With PBEsol, we obtain for KHfPBr₂ (P-6m2, hexagonal) a cell volume per atom of 30.3 A^3/atom. With r2SCAN, we obtain for ordered Sn₀.₅Ge₀.₅ (F-43m, cubic) a B0 of 56 GPa. With rigid-ion Morse (force field), we obtain for cubic perovskite BaZrO₃ (relaxed at 8 GPa from Pm-3m) a cell volume per atom of 14.2 A^3/atom. Experiment gives BaZrO3 (Pm-3m) at ambient pressure a volume of 14.73 Å³/atom (diffraction). Calculations on NbMo₂CrN₄ (P2/m, monoclinic) (ε_biax = +3% in the (100) plane) with AM05 yield a density of states within about 0.2 eV of the Fermi energy of 0.511 states/eV per atom, a spin polarization near EF of 5.53 % and a largest local magnetic moment (spin contribution) of 1.343 Bohr magnetons. Calculations on TiPtAl2 (Fm-3m) with LAK yield a calculated Eg of 0.00 eV. Calculations on Al3B5As8 (P3m1) with PBE+D3(BJ) yield a cell volume per atom of 16.4 A^3/atom. Calculations on wurtzite Si₀.₅Ge₀.₅ with r2SCAN yield a calculated Eg of 0.67 eV. Measurements on Si0.5Ge0.5 (alloy, amorphous) find an optical gap of 1.45 eV (film, hydrogenated a-Si,Ge:H, about 50 at.% Ge, glow discharge, Tauc plot). Calculations on CaRuO3 (Pm-3m) (on the lattice of SrRuO3) with PBE yield a density of states at the Fermi level of 0.346 states/eV per atom, a spin polarization near EF of -19.34 % and a largest local magnetic moment (spin contribution) of 1.482 Bohr magnetons. With PBEsol, we obtain for In₅Sn (R32, rhombohedral) (ε_biax = -1% in the (0001) plane) a unit-cell parameter a of 5.745 angstrom, a length of lattice vector c of 16.17 angstrom, a ρ of 7.465 g cm⁻³, a mean distance to the closest neighbouring atom of 3.276 angstrom, a minimum first-shell coordination distance d_min of In of 3.269 angstrom and a longest In bond length in the first coordination shell of 3.341 angstrom. Calculations on CTe₃Se (Cm, monoclinic) with LDA (remark: doubtful: it includes the strain energy of another functional's geometry) yield an enthalpy of formation of 0.71 eV atom⁻¹. Calculations on Sr2ZrSnO6 (P4/mmm) with PW91 yield an average electron effective mass of 0.33 m₀. Calculations on LaRu₂P₂ (I4/mmm, tetragonal) (ε_biax = +2.4% in the (110) plane) with BLYP yield a density of states within about 0.2 eV of the Fermi energy of 0.665 states/eV per atom, an energy difference ΔE with respect to the unstrained lattice of 14.72 meV/atom and an average in-plane stress (tensile positive) of 4.896 GPa.